First-principles data

## ordered Sr1.5Ca0.5PdNiAs4 [Cm]
GGA-PBEsol results
density of states N(E) averaged over approximately E_F ± 0.4 eV: 0.374 states/eV per atom
excess enthalpy over a mechanical mixture of Amm2 Sr2PdNiAs4 and Amm2 Ca2PdNiAs4: 5.286 meV atom⁻¹

## HfSn3S6Se2 [P3m1], neutral native tin interstitial, 36-atom cell, from the pure elements
SCAN+rVV10 results
remark: doubtful: it includes the strain energy of another functional's geometry
energy of formation: 0.81 eV

## CaAl4 [I4/mmm], (100) slab, 10.7 Å film
HISS results
computed E_gap: 0.00 eV

## Co5Ga6 [Immm]
r²SCAN results
density of states N(E) averaged over approximately E_F ± 0.4 eV: 0.472 states/eV per atom

## ordered In0.2Al0.8P0.4As0.6 [Imm2], aluminum-site tin (site 1 of 4), 1 in 12
HSE results
computed largest energy gap near the Fermi level: 1.620 eV
computed highest occupied to lowest unoccupied eigenvalue gap: 0.000 eV

## FrRbSb3 [Fmmm], neutral antisite francium on the rubidium sublattice, 30-atom cell
LC-ωPBE results
computed largest energy gap near the Fermi level: 3.824 eV
computed highest occupied to lowest unoccupied eigenvalue gap: 3.824 eV

## V3WMn4 [Pmmm], neutral antisite manganese on the vanadium sublattice (8-fold site), 32-atom cell
r²SCAN results
remark: doubtful
density of states N(E) averaged over approximately E_F ± 0.4 eV: 0.595 states/eV per atom
spin polarization P close to the Fermi level: -5.58 %
cell spin magnetic moment: 5.891 μ_B
highest spin magnetic moment among all atomic sites: 3.377 μ_B

## ordered In0.25Al0.375Ga0.375Te0.5S0.5 [Cm]
PET-OMAD-S+D3(BJ) (machine-learned potential) results
bulk modulus B_0: 38 GPa

## Rh4Co6NiRu [P-1]
HSE12s results
remark: doubtful: the cell isn't fully relaxed
V/N: 13.7 Å3/atom

## Ba4Li3AgCu4As8 [I-42m]
r2SCAN+SOC results
remark: doubtful: it includes the strain energy of another functional's geometry
E_form: -0.77 eV per atom

## L12 Pd3Sn [Pm-3m], Mo substituting for Pd, 1 in 24
HSE results
remark: doubtful
cell spin magnetic moment: 0.250 μ_B
highest spin magnetic moment among all atomic sites: 0.285 μ_B

## FeIr2Rh [Pmm2]
MACE-MPA-0 (machine-learned potential) results
remark: not the ground state
arithmetic mean of the Voigt and Reuss shear moduli: 151.7 GPa
modulus of elasticity (Hill average): 386.9 GPa
Poisson's ratio (Voigt–Reuss–Hill average): 0.275
isotropic aggregate V_P: 5.485 km s⁻¹
shear sound speed (polycrystalline): 3.054 km s⁻¹
θ_D^el: 421.5 K

## ThFe4P12 [Im-3], neutral phosphorus vacancy, 34-atom cell
r²SCAN results
computed highest occupied to lowest unoccupied eigenvalue gap: 0.050 eV

## Pd3In [Pm-3m], indium-site strontium, 1 in 8
PET-OMAD-S (machine-learned potential) results
substitution energy E_sub: 0.76 eV

## ordered In0.75Ga0.25Te0.25Se0.75 [Pm], 2D sheet, 1 layer
HSE06+D3(BJ) results
computed smallest direct gap: 2.481 eV

## Ba2Ir2SO3 [Pm]
HISS results
remark: doubtful: it includes the strain energy of another functional's geometry
excess enthalpy over a mechanical mixture of Cmcm BaIrO2 and Cmcm BaIrS2: 86.88 meV atom⁻¹

## Ca10Bi4O3 [I4/mmm], oxygen-site chlorine (6-fold site), 1 in 6
GGA-PBEsol results
density of states N(E) averaged over approximately E_F ± 0.4 eV: 0.505 states/eV per atom

## BaPtZn [P-6m2]
MACE-MPA-0 (machine-learned potential) results
remark: without LO-TO splitting
highest optical phonon frequency at Γ: 158 cm-1

## alpha-vanadium pentoxide [Pmmn], (100) slab, 7.1 Å film
HSE results
computed smallest direct gap: 4.017 eV
measured: bulk V2O5 (Pmmn): smallest direct gap = 2.3 eV (powder, diffuse reflectance)

## SrPd3P [C2/m], palladium-site cadmium (12-fold site), 1 in 18
WC results
remark: doubtful: it includes the strain energy of another functional's geometry
substitution energy E_sub: 0.74 eV

## Ti2GaN [P63/mmc], titanium-site lead, 1 in 16
DFT-LDA results
density of states N(E) averaged over approximately E_F ± 0.4 eV: 0.459 states/eV per atom

## CaCo2Sb2 [I4/mmm], (101) slab, 11.8 Å film
GGA-PBEsol results
remark: doubtful
net magnetic moment μ: 0.07 Bohr magnetons per atom

## Ge3O4, (010) thin film, about 12 Å thick, with S for the outermost O
vdW-DF-C09 results
ionisation energy: 4.81 eV

## HgIn4Sb4Te [Cm]
sX-LDA results
computed E_gap: 0.00 eV

## BaAgCuSb2 [P4/nmm], (100) surface, 9.4 Å film
r²SCAN results
density of states N(E) averaged over approximately E_F ± 0.2 eV: 0.429 states/eV per atom

## PtPdGe2 [Pmn21]
PBEsol+DMFT results
largest persistent d-electron local moment in the paramagnet: 0.017 μ_B
maximum equal-time d-shell moment: 0.776 μ_B
quasiparticle mass renormalisation: 1.009

## Cu2Sb-type manganese aluminum germanide, manganese-site ruthenium, 1 in 8
r²SCAN results
lattice constant a: 3.902 Å
cell length c: 5.933 Å
doped-site bond distance d_avg, averaged over the 12 nearest neighbours: 2.668 Å
change in average atomic volume: 1.404 %

## Pb7S5Se2 [P-1]
HSE results
computed smallest direct gap: 0.831 eV

## KErTe2 [R-3m], (11-20) slab, 4.4 Å film
GGA-PBEsol results
electron affinity: 4.91 eV

## HfTi2Te6 [P-31m], 2D sheet, 1 layer
HISS results
computed E_gap: 0.00 eV

## RuCuAl2 [Fm-3m], (110) slab, 8.4 Å film
rev-vdW-DF2 results
density of states N(E) averaged over approximately E_F ± 0.2 eV: 0.414 states/eV per atom

## Ti5Mo [P-1], (110) slab, 10.5 Å film
mTASK results
computed E_gap: 0.00 eV